Calculated properties

We ran rev-vdW-DF2 on SnPtS4 (P-3m1) and found that its B0 is 42 GPa.
We ran DFT-PBEsol on Sn5Ge4Si (I-4) and found that its B0 is 54 GPa.
We ran MACE-MPA-0 (machine-learned potential) on Ag7Cu intermetallic (Fm-3m) and found that its B0 is 87 GPa.
We ran EAM (force field) on CoAl5 intermetallic (Pmmm) and found that its B0 is 86 GPa.
We ran DFT-PBEsol on RaSrSTe (R3m) and found that its B0 is 39 GPa.
We ran PET-MAD-S 1.6 (machine-learned potential) on In5Cu intermetallic (P-3m1) and found that its B0 is 44 GPa.
When GaB3N4 (P-43m) is calculated with DFT-PBEsol, the B0 is 316 GPa.
We ran DFT-PBEsol on La2CuAuZn4Ge2 (Amm2) and found that its B0 is 92 GPa.
We ran rVV10 on VSn2Se4Te2 (C2/m) (remark: not the ground state) and found that its B0 is 39 GPa.
We ran MACE-MPA-0 (machine-learned potential) on Mg2ZrPt3 (P4/mmm) and found that its B0 is 111 GPa.
When ZrTaNb2N4 (zirconium tantalum niobium nitride) (P3m1) is calculated with DFT-PBEsol, the B0 is 325 GPa.
We ran PET-OMat-S (machine-learned potential) on Mg4VO5 (magnesium vanadium oxide) (I4/m) (remark: not the ground state) and found that its B0 is 142 GPa.
When K2AuCl4 (potassium gold chloride) (P4/mmm) is calculated with DFT-PBEsol, the B0 is 14 GPa.
We ran MACE-MPA-0+D3(BJ) (machine-learned potential) on ScInO3 (Pna21) and found that its B0 is 170 GPa.
We ran MACE-MPA-0 (machine-learned potential) on Ca2AlGaSb2O10 (C2) (remark: doubtful: the cell is unstable against strain in DFT) and found that its B0 is 103 GPa.
We ran DFT (r2SCAN) on NiAl (P213) and found that its B0 is 170 GPa. Experiment gives NiAl (Pm-3m) a bulk modulus of 158 GPa.
We ran MACE-MPA-0 (machine-learned potential) on CuCdGaTe3 (copper cadmium gallium telluride) (Cm) and found that its B0 is 42 GPa.
We ran PET-MAD-S 1.6 (machine-learned potential) on Fr2Na3I5 (francium sodium iodide) (C2/m) and found that its B0 is 13 GPa.
We ran MACE-MPA-0 (machine-learned potential) on Cu2CoI4 (I-42m) and found that its B0 is 17 GPa.
We ran DFT (r2SCAN) on Zn4SSe2Te (P-4m2) and found that its B0 is 63 GPa.
When Be2Cd3Se5 (beryllium cadmium selenide) (R3m) is calculated with DFT-PBEsol, the B0 is 57 GPa.
When AgLaPtAu intermetallic (R3m) is calculated with DFT-PBEsol, the B0 is 96 GPa.
We ran PET-OMat-S (machine-learned potential) on HfZrN (hafnium zirconium nitride) (P3m1) and found that its B0 is 152 GPa.
We ran SevenNet-l3i5 (machine-learned potential) on RhAuCuZn (Pmmm) and found that its B0 is 151 GPa.
When Mo3Ru intermetallic (P4/mmm) is calculated with DFT-PBEsol, the B0 is 287 GPa.
When HgGa4As4Te (R3m) is calculated with PET-OMat-S (machine-learned potential), the B0 is 52 GPa.
We ran DFT-PBEsol on Ti3AlN2 (P63/mmc) and found that its B0 is 190 GPa.
We ran DFT-PBEsol on Cd3PbS4 (Pm-3m) and found that its B0 is 74 GPa.
When Zn2AlNO2 (Cmc21) is calculated with DFT-PBEsol, the B0 is 158 GPa.
We ran hybrid DFT (HSE06) on Sc5AlN6 (Cmmm) and found that its B0 is 220 GPa.
We ran PET-OMAD-S (machine-learned potential) on AgCdCl3 (silver cadmium chloride) (C2/m) and found that its B0 is 25 GPa.
When Y6InBiC2 (yttrium indium bismuth carbide) (Fm-3m) is calculated with MACE-MPA-0 (machine-learned potential), the B0 is 81 GPa.